| formula | symmetry | system | experiment | method | remark | result |
|---|---|---|---|---|---|---|
| ordered LiTa0.5Nb0.5O3 | R-3 | under an applied pressure of 2 GPa | - | PBEsol | - | calculated band gap 2.9 eV |
| GdTa3O9 | P21/m | - | - | PBE+U | - | largest spin moment on one atom 6.840 μB |
| Al | - | under an applied pressure of 4 GPa | Al (Fm-3m) at ambient pressure: volume = 16.41 Å³/atom (diffraction) | PBEsol | - | volume 15 Å³/atom |
| Si2CGe | P3m1 | under an applied pressure of 2 GPa | - | PBEsol | - | density of states within about 0.2 eV of the Fermi level 0.260 states/eV per atom; mean Fermi velocity 5.916 10⁵ m/s |
| WPI | P-6m2 | under an applied pressure of 8 GPa | - | PBE+D3(BJ) | - | volume 18 Å³/atom |
| rock-salt TiN | Fm-3m | - | - | r2SCAN | without LO-TO splitting | top optical phonon 520 cm-1 |
| wurtzite InP | P63mc | -2% biaxial strain in the (11-20) plane | - | PET-OMat-S+D3(BJ) (machine-learned potential) | - | energy relative to the unstrained cell 7.449 meV/atom; mean in-plane stress, positive in tension -2.323 GPa |
| Pt2BeSi | Fm-3m | constrained to the Pt2BeGa lattice | - | r2SCAN | - | calculated band gap 0.0 eV |
| PbSrZr2O6 | P4/mmm | constrained to the BaSrZr2O6 lattice | - | PBEsol | doubtful | mean electron mass 0.83 m_e |
| CuIr | P-6m2 | - | - | PET-OMAD-S (machine-learned potential) | without LO-TO splitting | top optical phonon 246 cm-1 |
| NaZn2 | P6/mmm | under an applied pressure of 4 GPa | - | PBEsol | - | density of states within about 0.2 eV of the Fermi level 0.288 states/eV per atom |
| Eu3Tl4Si6 | P-3m1 | - | - | PBE+U | - | net moment 1.6 μB/atom |
| ordered Al0.5In0.5CuO2 | P-3m1 | - | - | PBEsol | doubtful | hole mass (harmonic mean over directions) 3.193 m_e |
| TiSO5 | Pnma | +1.6% (001) biaxial strain | - | PBEsol | - | calculated smallest direct gap 2.160 eV |
| Hf2ZrSiO8 | I-4m2 | - | - | PBEsol | - | energy of formation -3.3 eV/atom |
| TaWGe2Si2 | C2/m | +3% (010) biaxial strain | - | PET-MAD-S 1.6 (machine-learned potential) | - | volume 15 Å³/atom |
| ordered Hf0.5Zr0.5N | P-6m2 | - | - | PBEsol | - | energy of formation -1.9 eV/atom |
| Ni | - | - | bulk modulus = 176 GPa (polycrystal, annealed, commercial purity) | LDA | - | bulk modulus 259 GPa |
| CdSnO3 | Pnma | - | - | PBEsol | - | energy relative to the Cm structure -101.1 meV/atom |
| V2Se5 | I4/mmm | - | - | PBE | - | density of states within about 0.2 eV of the Fermi level 0.744 states/eV per atom |
| ordered Cs0.5Rb0.5Cl | P-3m1 | biaxially strained by +3% in the (0001) plane, cell otherwise fixed | - | PBEsol | - | calculated smallest direct gap 4.749 eV |
| KMgH3 | Pm-3m | - | - | PBE | - | calculated band gap 2.4 eV |
| cubic PdSe2 | - | - | PdSe2 (Pbca): volume = 21.20 Å³/atom (diffraction) | rev-vdW-DF2 | - | volume 20 Å³/atom |
| MoSi2C3 | P3m1 | +0.5% (0001) biaxial strain | - | PET-OMat-S (machine-learned potential) | - | volume 11 Å³/atom |
| CoSi | Pnma | - | CoSi (FeSi type, P213): formation enthalpy = -24 kcal/mol, or -0.52 eV/atom | PBEsol | - | energy of formation -0.6 eV/atom |
| MgCd2S3 | P3m1 | constrained to the MgZn2S3 lattice | - | PBEsol | - | mean distance to the nearest neighbour 2.346 Å; mean distance from the Cd site to its 4 nearest neighbours 2.391 Å |
| TiSSe | P3m1 | - | - | PBE+D3(BJ) | - | elastic constant C13 14.85 GPa; elastic constant C33 51.90 GPa; elastic constant C44 19.90 GPa |
| MnFePt2Ni4 | C2/m | - | - | PBE | - | shortest distance from Fe to its first shell of neighbours 2.607 Å; longest distance from Fe to its first shell of neighbours 2.658 Å |
| LuNi4P2 | P42/mnm | - | - | PBE | - | energy of formation -0.8 eV/atom |
| KTiS2 | R-3m | +1.5% (11-20) biaxial strain | - | PBE | - | volume 22 Å³/atom |
| Ba3ZrTi2Se9 | P4mm | - | - | r2SCAN | - | density of states within about 0.4 eV of the Fermi level 0.177 states/eV per atom |
| cubic BaZrO3 | - | uniaxial ε_[001] = +2.25%, ε⊥ = 0 | - | r2SCAN | - | mean electron mass 0.53 m_e |